DFT results

* Ba3SrTa2O9 (P-3m1, no. 164), +1% equibiaxial strain in (11-20): SevenNet-l3i5 (machine-learned potential) cell volume per atom 16.3 Å3/atom; vs measured: unstrained Ba3SrTa2O9 (P63/mmc): volume 16.34 Å³/atom (diffraction)
* corundum-type Ti2O3 (R-3c): GGA-PBEsol cell volume per atom 10.2 Å3/atom; vs measured: volume 10.44 Å³/atom (diffraction)
* Pb2TiSnO6 (P4/mmm): GGA-PBE cell volume per atom 13.2 Å3/atom
* AlVC2 (P63mc, no. 186): GGA-PBEsol cell volume per atom 11.5 Å3/atom
* Cr2SbTe (P-6m2): r2SCAN+rVV10 cell volume per atom 22.0 Å3/atom
* ordered Zn0.5Cd0.5SnO3 (Cm, no. 8), uniaxially strained by -2.25% along [001]: SevenNet-l3i5 (machine-learned potential) cell volume per atom 13.8 Å3/atom
* ordered Cd0.4Zn0.6O (I-4m2, no. 119): PET-OMat-S (machine-learned potential) cell volume per atom 14.1 Å3/atom
* TiSiO4 (I-4, no. 82): optB88-vdW (remark: doubtful: it relaxed to a cell whose proportions differ from the given one's by over 8%) cell volume per atom 17.2 Å3/atom
* A15 Nb3Al (Pm-3n, no. 223): GGA-PBEsol cell volume per atom 17.0 Å3/atom
* In3GaSe2S2 (P3m1), -2% biaxial strain in the (0001) plane: PET-OMat-S+D3(BJ) (machine-learned potential) cell volume per atom 25.9 Å3/atom
* Ga8P3NAs4 (R3m), +0.75% biaxial strain in the (0001) plane: MACE-MPA-0 (machine-learned potential) cell volume per atom 21.2 Å3/atom
* Li2TaNbO6 (R-3): GGA-PBE cell volume per atom 10.9 Å3/atom